DFT results

Sr2TiN2Br2 in I4/mmm / GGA-PBE / volume: 21 Å³ per atom
ordered Sr0.5Ca0.5AlO3 in P4/mmm, +0.75% uniaxial strain along [001] / DFT-LDA / density of states within about 0.2 eV of the Fermi level: 0.641 states/eV per atom
Zn4AsI5 in I4/mmm / PBE+D3(BJ) / volume: 30 Å³ per atom
aluminum fluoride in Pm-3m, -1% biaxial strain in the (001) plane / GGA-PBEsol / energy relative to the unstrained cell: 2.578 meV/atom / mean in-plane stress, positive in tension: -3.617 GPa
AuCu3-type ThSn3 in Pm-3m, -3% biaxial strain in the (001) plane, other dimensions held / PET-MAD-S 1.6 (machine-learned potential) / energy relative to the unstrained cell: 26.23 meV/atom / mean in-plane stress, positive in tension: -5.883 GPa
W4S3Se5 in P3m1, -1% biaxial strain in the (0001) plane / PBE+D3(BJ) / strain normal to the (0001) plane: 0.370 %
dihafnium nitride in P42/mnm, at 4 GPa / r²SCAN / density of states within about 0.2 eV of the Fermi level: 0.390 states/eV per atom
HfZrTiN3 in Imm2, -0.75% biaxial strain in the (001) plane / GGA-PBEsol / lattice constant a: 3.111 Å / lattice constant b: 4.406 Å / lattice constant c: 9.455 Å / density: 9.216 g/cm³ / mean distance to the nearest neighbour: 2.181 Å / shortest distance from Zr to its first shell of neighbours: 2.203 Å
Cr3AlN in Pm-3m / GGA-PBEsol / density of states within about 0.2 eV of the Fermi level: 1.074 states/eV per atom / shear modulus (Hill average): 117.7 GPa / Young's modulus (Hill average): 306.4 GPa / elastic constant C11: 498.2 GPa / elastic constant C12: 136.9 GPa / elastic constant C44: 87.73 GPa
NaMgAs in P4/nmm, -2.25% biaxial strain in the (001) plane, other dimensions held / GGA-PBEsol / energy relative to the unstrained cell: 6.517 meV/atom / mean in-plane stress, positive in tension: -2.131 GPa
tetracobalt nitride in Pm-3m, on the lattice of Mn4N / r²SCAN / density of states within about 0.2 eV of the Fermi level: 1.218 states/eV per atom / spin polarisation near the Fermi level: -90.05 % / elastic constant C11: 106.1 GPa / elastic constant C12: 31.44 GPa / elastic constant C44: -28.66 GPa / largest spin moment on one atom: 2.118 μB [lab value: Co4N (Pm-3m): ordered moment 1.43 μB (film, for Co, 300 K, XMCD)]
ordered In0.75Al0.25P0.5Sb0.5 in R3m, +1% uniaxial strain along [11-20] / r²SCAN / volume: 29 Å³ per atom
In5ScN6 in P31m / r²SCAN / mean electron mass: 0.15 electron masses
GeSi3C4 in Pmm2 / GFN1-xTB (tight binding) / volume: 16 Å³ per atom
TiNbRu2 in P4/mmm, -0.75% uniaxial strain along [110] / GGA-PBEsol / mean transverse strain: 0.263 %
ordered Mg0.75Zn0.25O in Cmmm / SevenNet-0 (machine-learned potential) (remark: without LO-TO splitting) / top optical phonon: 547 cm⁻¹
cadmium fluoride, sheet, +1% biaxial strain in its plane / WC / mean electron mass: 0.56 electron masses
GeSi2N4 in Pm, -1.5% uniaxial strain along [100] / GFN1-xTB (tight binding) / calculated smallest direct gap: 3.915 eV
SnPtS4 in P2/m / PBE+D3(BJ) / volume: 20 Å³ per atom
Ni3In5Sn3Sb in Amm2 / PET-OMat-S (machine-learned potential) / volume: 23 Å³ per atom
Co in Fm-3m / AM05 / density of states within about 0.2 eV of the Fermi level: 1.113 states/eV per atom / mean Fermi velocity: 3.878 10⁵ m/s / spin polarisation near the Fermi level: -72.88 % / largest spin moment on one atom: 1.700 μB [lab value: Co (cubic close-packed (fcc), nanocrystalline, Fm-3m): ordered moment 1.8 μB (film, 21.6 nm, for Co, 300 K, SQUID magnetometry)]
Zr4In2BO in P-3m1, at 8 GPa / GGA-PBEsol / density of states at the Fermi level: 0.467 states/eV per atom
TlGaSeTe in P-6m2, -2.25% uniaxial strain along [1-100], other dimensions held / PBE+D3(BJ) / energy relative to the unstrained cell: 2.645 meV/atom / uniaxial stress, positive in tension: -1.007 GPa
molybdenum disulfide, sheet, +1.6% biaxial strain in its plane / PET-OMAD-S (machine-learned potential) / energy relative to the unstrained cell: 7.245 meV/atom / mean in-plane stress, positive in tension: 2.478 N/m
Mo2Pt4NiSi5 in Pm, -1% uniaxial strain along [001] / r²SCAN / volume: 15 Å³ per atom
rutile VO2 in P42/mnm, +2% uniaxial strain along [100] / GGA-PBEsol / lattice constant c: 2.797 Å / density: 4.753 g/cm³ / mean distance to the nearest neighbour: 1.906 Å / shortest distance from V to its first shell of neighbours: 1.906 Å / longest distance from V to its first shell of neighbours: 1.927 Å / mean transverse strain: -0.813 % [lab value: unstrained VO2 (C4 (rutile type), P42/mnm): density 4.65 g/cm³; unstrained VO2 (rutile type, P42/mnm): a = 4.55, c = 2.87 Å]
ordered NiGe0.5Si0.5 in Pmc21 / WC / calculated band gap: 0.0 eV
LiAl7 in P-6m2 / DFT-LDA / density of states within about 0.2 eV of the Fermi level: 0.378 states/eV per atom
Sn2SbPCl2, sheet, on the lattice of Sn2AsPCl2 / r²SCAN / mean distance to the nearest neighbour: 2.423 Å / height between the outermost atoms: 3.795 Å / mean distance from the Sb site to its 3 nearest neighbours: 2.768 Å
Ta2NbC3 in Immm, -2.4% uniaxial strain along [100] / MACE-MPA-0 (machine-learned potential) / energy relative to the unstrained cell: 10.38 meV/atom / uniaxial stress, positive in tension: -12.40 GPa
ordered In0.25Al0.75N in P3m1, at 15 GPa / GLLB-SC / mean electron mass: 0.36 electron masses
ordered SbAsSe1.5Te1.5 in Pm / PBE+D3(BJ) / volume: 28 Å³ per atom